DFT results

AgSrSi3 (I4mm, No. 107) by PBEsol → computed bandgap 0.00 eV
TiGaSi (Cmcm) by PET-OMat-S (machine-learned potential) → wavenumber of the lowest-lying optical phonon at the Brillouin zone centre (negative if imaginary) 95.98 1/cm
AlTaO4 (C2/m), on the lattice of GaTaO4 by r2SCAN (remark: without LO-TO splitting) → maximum zone-center phonon frequency (no LO-TO splitting) 890 1/cm
AgPtCa6 (Amm2, No. 38) by PBEsol (remark: without LO-TO splitting) → maximum zone-center phonon frequency (no LO-TO splitting) 197 1/cm
In2GaAlSb4 (P3m1) by r²SCAN+D4 → D(E) averaged from about 0.2 eV below to about 0.2 eV above EF 0.022 states/eV per atom
InHgCsBr6 (P312, No. 149) by r2SCAN → average volume per atom 40.2 Å^3/atom
BaAl2Cd2 (I4/mmm) by rev-vdW-DF2 → average volume per atom 26.3 Å^3/atom
TlAgGeCl6 (P312, No. 149) by BLYP → wavenumber of the lowest-lying optical phonon at the Brillouin zone centre (negative if imaginary) 12.58 1/cm
Pb5SrTe6 (C2/m, No. 12) by optPBE-vdW → average volume per atom 36.4 Å^3/atom
ZnAuNd2Si2 (P-6m2, No. 187), at 6 GPa by PBEsol+U → net magnetic moment μ 1.12 Bohr magnetons per atom
Sn5S3Te2 (C2/m) by SevenNet-l3i5 (machine-learned potential) → Hill shear modulus 21.40 GPa, Hill-averaged Young's modulus 55.86 GPa, Voigt-Reuss-Hill Poisson ratio ν_VRH 0.305, polycrystalline longitudinal sound velocity 3.664 km/s, isotropic aggregate VS 1.941 km/s, Debye temperature (elastic) 213.7 K
calcium fluoroberyllate (I4_1/a, No. 88), +3.6% shear strain between [110] and [001] by PBEsol → strain-induced change in total energy 1.909 meV per atom, shear stress 1.574 GPa
AlB2P2As (I-4m2, No. 119), +3% biaxial strain in the (100) plane by r2SCAN (remark: without LO-TO splitting) → maximum zone-center phonon frequency (no LO-TO splitting) 671 1/cm
OsMn2C6As6 (P-31m, No. 162) by mBEEF → net magnetic moment μ 0.67 Bohr magnetons per atom
Ga2In5Sb3As4 (R3m, No. 160) by HSE06 → average volume per atom 29.6 Å^3/atom
hexagonal zinc sulfide by PET-OMat-S (machine-learned potential) → lattice thermal conductivity at 300 K, averaged over x, y and z 32.99 W/m·K, lattice thermal conductivity κ⊥ (normal to c) at 300 K 33.05 W/m·K, lattice thermal conductivity in the c direction at 300 K 32.89 W/m·K, direction-averaged lattice contribution to the thermal conductivity at 300 K with every element isotopically pure 36.31 W/m·K; vs observed: ZnS (F-43m): thermal conductivity 27 W/(m K) (300 K); ZnS (phase not stated): thermal conductivity 27 W/(m K) (polycrystal, CVD, multispectral grade); ZnS (wurtzite, P63mc): thermal conductivity 27 W/(m K) (in the basal plane)